{"compound": "TbB2", "space_group": "P6/mmm", "method": "rVV10", "volume [Å³/atom]": 12.4, "observed": "volume = 12.20 Å³/atom (diffraction)"}
{"compound": "C15 HoPt2", "method": "HSEsol", "volume [Å³/atom]": 17.9, "observed": "volume = 18.19 Å³/atom (diffraction)"}